K3PdH3 (P42/mnm): theory against experiment

Volume. Calculations give 21.15 Å³/atom with r2SCAN. In the lab it is 21.54 Å³/atom (diffraction).